First-principles data

[HISS] orthorhombic MoP2 (molybdenum diphosphide) (No. 36), at 3 GPa: calculated energy gap = 0.0 eV [measured: MoP2 (orthorhombic Cmc21) at ambient pressure: band gap = 0 eV (metallic, no gap)]
[MS-B86bl] orthorhombic KU2Te6 (No. 71): density of states N(E) averaged over approximately EF ± 0.2 eV = 1.057 states/eV per atom, spin polarization near the Fermi level = 89.65 %, maximum spin magnetic moment on a single atom = 2.092 Bohr magnetons